First-principles data

PET-OMAD-S (machine-learned potential) run on rhombohedral GaAlO3 (R32) (remark: without LO-TO splitting) finished: highest Γ-point phonon frequency = 693 cm^-1
GGA-PBEsol run on orthorhombic ScGaB2N4 (Amm2) (remark: doubtful) finished: mh* (harmonic average over directions) = 2.718 m0
r²SCAN run on tetragonal silica (SiO2) (I4_1/amd), at a pressure of 4 GPa (remark: doubtful: it includes the strain energy of another functional's geometry) finished: enthalpy relative to the P41212 phase = 90.90 meV atom⁻¹
GGA-PBEsol run on monoclinic Li2CoTiO4 (P2/m) finished: ΔHf = -2.17 eV per atom
GGA-PBEsol run on orthorhombic Ni2Ag3Cu2Ga (Pmmm) finished: mean atomic volume = 13.5 Å³/atom
GGA-PBE run on B2 ruthenium aluminide (Pm-3m), -2.4% isotropic strain within the (001) plane finished: minimum optical phonon frequency ω_min at the Γ point (imaginary modes negative) = 317.2 cm^-1
CHGNet 0.3.0 (machine-learned potential) run on InGaSb2 (P3m1), -1% biaxial strain in the (0001) plane finished: minimum optical phonon frequency ω_min at the Γ point (imaginary modes negative) = 22.57 cm^-1
r²SCAN run on rock-salt lithium chloride, at a pressure of 3 GPa finished: mean atomic volume = 15.4 Å³/atom [experimental value: LiCl (Fm-3m) at ambient pressure: volume = 17.00 Å³/atom (diffraction)]
r²SCAN run on orthorhombic TiZrO4 (Cmmm) finished: calculated band gap Eg = 2.50 eV [experimental value: TiZrO4 (alloy, Pbcn): band gap = 3.65 eV (diffuse reflectance at room temperature)]
r2SCAN+D3(BJ) run on SnS2 (Ibam) finished: mean atomic volume = 29.2 Å³/atom
GGA-PBEsol run on CuGaI4 (I-4), +0.75% biaxial strain in the (001) plane finished: lattice constant a = 6.172 Å, c = 11.27 Å, ρ = 4.960 g cm⁻³, average distance from each atom to its closest neighbor = 2.573 Å, distance from copper to the closest atom in its first coordination shell = 2.572 Å, maximum distance from Cu to its first-shell neighbors = 2.572 Å [experimental value: unstrained CuGaI4 (I-4): a = 6.123, c = 11.497 Å (diffraction)]
HSE run on antimony oxysulfide (Sb2OS2), atomically thin sheet, εyy = +4.8%, other strain components zero, y in-plane and ⊥ shortest lattice vector finished: ionisation energy = 5.95 eV
GGA-PBEsol run on tetragonal CoRuSi4 (P4/mmm) finished: ΔHf = -0.45 eV per atom
SevenNet-l3i5 (machine-learned potential) run on VRuSi (F-43m) finished: GH = 45.72 GPa, Hill-averaged Young's modulus = 127.7 GPa, C11 = 266.2 GPa, C12 = 176.1 GPa, C44 = 46.18 GPa, VRH Poisson's ratio = 0.397
GGA-PBEsol run on rhombohedral titanium orthosilicate (TiSiO4) (R-3m) (remark: doubtful) finished: mh* (harmonic average over directions) = 1.555 m0
PBE+U run on trigonal Sr3Fe2TeO9 (P-3m1) finished: maximum local spin moment = 4.190 Bohr magnetons
Stillinger-Weber (force field) run on trigonal Hg4SSe3 (P3m1), +1.2% isotropic strain within the (0001) plane finished: mean atomic volume = 27.7 Å³/atom
GGA-PBE run on Be3La2P4 (P-6m2), -0.75% biaxial strain in the (0001) plane finished: mean atomic volume = 22.1 Å³/atom
GGA-PBEsol run on ThCr2Si2-type BaPd2As2 (I4/mmm) finished: mean atomic volume = 20.7 Å³/atom
PET-OMAD-S (machine-learned potential) run on InGa3Al3As7 (Cm) finished: GH = 34.04 GPa, Hill-averaged Young's modulus = 86.53 GPa, VRH Poisson's ratio = 0.271, empirical Vickers hardness estimate = 5.140 GPa, polycrystalline longitudinal sound velocity = 4.808 km s⁻¹, polycrystalline transverse sound velocity = 2.695 km s⁻¹
MACE-MPA-0 (machine-learned potential) run on orthorhombic Mg3ZnO4 (Cmmm), [100] axis strained by +1.5%, remaining dimensions unchanged finished: energy relative to the unstrained structure = 1.959 meV atom⁻¹, tension-positive uniaxial stress = 4.218 GPa
r²SCAN run on gallium selenide (GaSe), atomically thin sheet (remark: doubtful) finished: mh* (harmonic average over directions) = 2.854 m0
LDA run on AlBN2 (P-4m2) finished: calculated minimum direct band gap = 2.974 eV
GGA-PBEsol run on rhombohedral GeSn4 (R-3m), -1.2% [010] uniaxial strain finished: electronic DOS in a window of about ±0.2 eV centered on the Fermi energy = 0.080 states/eV per atom
GGA-PBEsol run on β-silicon nitride (P6_3/m), +2.4% [1-100] uniaxial strain finished: mean atomic volume = 10.6 Å³/atom [experimental value: unstrained Si3N4 (P63/m): volume = 10.39 Å³/atom (150 K, diffraction)]
PET-OMAD-S (machine-learned potential) run on hexagonal ReMoO6 (P6/mmm) finished: C44 = 55.64 GPa, VRH Poisson's ratio = 0.245, polycrystalline longitudinal sound velocity = 7.767 km s⁻¹, polycrystalline transverse sound velocity = 4.511 km s⁻¹, ΘD (elastic) = 608.5 K
GGA-PBEsol run on K4AgAuP2 (Cm) finished: ΔHf = -0.41 eV per atom
LDA run on trigonal SnSSe (P-3m1) (remark: doubtful: it includes the strain energy of another functional's geometry) finished: ΔHf = -0.42 eV per atom
r²SCAN run on hexagonal CaSrPt2O6 (P-6m2) finished: ρ = 7.444 g cm⁻³, average distance from each atom to its closest neighbor = 2.158 Å, lattice constant a = 5.332 Å, c = 5.562 Å, average distance from the Ca site to its 6 nearest neighbors = 2.666 Å
PET-OMat-S (machine-learned potential) run on hexagonal MgAu3 (P6_3/mmc) (remark: without LO-TO splitting) finished: highest Γ-point phonon frequency = 204 cm^-1
HSE06@PBE run on hexagonal WMoTe4 (P-6m2), at a pressure of 3 GPa finished: calculated band gap Eg = 0.91 eV
MS2 run on GeSb2Te4, sheet, +1.5% biaxial strain in its plane (remark: doubtful) finished: conduction band minimum below the vacuum level = 4.38 eV